Calculated properties

| Crystal | Space group | Theory | Compression modulus [GPa] | expt. |
|---|---|---|---|---|
| CaIrF6 | R-3 | r2SCAN meta-GGA | 15 | - |
| NiSnO3 | R-3, No. 148 | r²SCAN+U | 183 | - |
| CrSeCl | Pmmn | r²SCAN+rVV10 | 36 | - |
| half-Heusler ScAuSn | F-43m, No. 216 | r²SCAN+rVV10 | 105 | - |
| Li2Sr2Ge3 | Cmcm, No. 63 | DFT (PBEsol) | 40 | - |
| Sc3SiTe2 | C2/m, No. 12 | r²SCAN+rVV10 | 72 | - |
| Rb2HgSnSe4 | I-42m | r2SCAN meta-GGA | 21 | - |
| TiNb2C3 | C2/m, No. 12 | r²SCAN+rVV10 | 300 | - |
| KNa2GdBr6 | R3, No. 146 | r²SCAN+rVV10 | 20 | - |
| Cd3BeS4 | P-43m, No. 215 | r2SCAN meta-GGA | 68 | - |
| Ta4SiC2 | Cmcm | r2SCAN meta-GGA | 265 | - |
| GeSi2Se6 | C2/c | r²SCAN+rVV10 | 27 | - |
| B20 MnGe | - | r2SCAN meta-GGA | 78 | bulk modulus = 106 GPa (cubic B20, powder, neutron diffraction under pressure) |
| V2Cr2C3 | Cmcm, No. 63 | r2SCAN meta-GGA | 236 | - |
| La3Nb8O24 | C2/m, No. 12 | r2SCAN meta-GGA | 193 | - |
| Gd(CN2)F | Cmcm, No. 63 | r2SCAN meta-GGA | 87 | - |